At the evGW@r2SCAN level, tetragonal In4AlN5 (I-4m2) shows a calculated minimum vertical band gap of 0.714 eV.

At the HSE06 level, orthorhombic Zn7S3Te4 (Imm2) (strained +4.5% in shear between [001] and [100]) shows a calculated minimum vertical band gap of 1.538 eV, a strain energy per atom of 5.687 meV atom⁻¹ and a shear stress of 1.628 GPa.

At the LDA level, α-silver gallate (R-3m) (strained +1.5% in shear between [11-20] and [0001]) shows a calculated minimum vertical band gap of 1.815 eV. Measurements on unstrained AgGaO2 (β, cristobalite structure, Pna21) find a band gap of 2.18 eV.

According to HSE06, monoclinic BaW2O6 (C2/m) has a calculated minimum vertical band gap of 2.596 eV.

At the HSE06 level, KInC2O6 (R-3) (+1.6% biaxial strain in the (0001) plane, other dimensions held) shows a calculated minimum vertical band gap of 5.755 eV, a strain energy per atom of 3.432 meV atom⁻¹ and a mean biaxial stress (tension positive) of 2.516 GPa.

According to DD-r2SCANH, trigonal KTlO2 (P-3m1) has a calculated minimum vertical band gap of 2.778 eV.

At the GW (G0W0@r2SCAN) level, monoclinic Ba2CuAgCd2S5 (Cm) shows a calculated minimum vertical band gap of 1.886 eV.

At the PBEsol level, tetragonal MgNaAgSnS4 (I-4) (+1.6% uniaxial strain parallel to [001]) shows a calculated minimum vertical band gap of 1.346 eV.

According to r2SCAN+rVV10, orthorhombic Rb2AuAs (Cmcm) (using the Cs2AuAs cell parameters) has a calculated minimum vertical band gap of 1.209 eV.

According to PBEsol, Sn2TaNbO7 (Cm) (+1% uniaxial strain along [001]) has a calculated minimum vertical band gap of 1.726 eV.

According to HSE06@PBE, trigonal SrZn2P2 (P-3m1) has a calculated minimum vertical band gap of 1.777 eV. Experiment gives SrZn2P2 (P-3m1) a smallest direct gap of 1.89 eV (powder, diffuse reflectance).

According to HSE06, beta-tellurium(VI) oxide ((10-10) plane strained biaxially by +1.6%) has a calculated minimum vertical band gap of 2.667 eV.

At the vdW-DF2 level, Zn2GeO4 (Pbam) (on the lattice of Zn2SiO4) shows a calculated minimum vertical band gap of 1.401 eV. Experiment gives unstrained Zn2GeO4 (R-3) a band gap of 4.68 eV.

According to PBEsol+D3(BJ), In2S2Se (Imm2) (remark: doubtful: the gap is so narrow that the bands may be crossed or inverted) has a calculated minimum vertical band gap of 0.204 eV.

According to mTASK, Cd5ZnSeS3Te2 (Cm) (-3% biaxial strain in the (010) plane) has a calculated minimum vertical band gap of 2.266 eV.

According to HISS, tetragonal AgScSe2 (I-42d) (using the AgInSe2 cell parameters) has a calculated minimum vertical band gap of 3.309 eV.